Simulation summary

With HISS, we obtain for Hg₆S₂Te₃Se (P1, no. 1) an atomic volume of 30.2 A^3/atom.

With r2SCAN, we obtain for AlIn₃P₂As₂ (Amm2, no. 38) (ε_[001] = +1.5%, uniaxial) an atomic volume of 25.7 A^3/atom.

Calculations on Sn₂Co (I4/mcm, no. 140) with vdW-DF3-opt1 yield an atomic volume of 18.1 A^3/atom. Experimentally, it has a volume of 18.42 Å³/atom (diffraction).

Calculations on TiSi₃C₄ (Pmm2, no. 25) (+0.5% (001) biaxial strain) with LDA yield an atomic volume of 10.7 A^3/atom.

Calculations on Fe₃Ru₃TiHf₂Ge₃ (Imm2, no. 44) with PBEsol yield an atomic volume of 13.5 A^3/atom.

Calculations on CoRuTa (P6₃/mmc, no. 194) (pressurized to 9 GPa) with PET-OMat-S (machine-learned potential) yield an atomic volume of 13.4 A^3/atom.

Calculations on Zn4STe3 (Amm2) with PBEsol yield an atomic volume of 25.7 A^3/atom.

With r2SCAN+SOC, we obtain for ZnNiAuLa (R3m, no. 160) an atomic volume of 20.2 A^3/atom.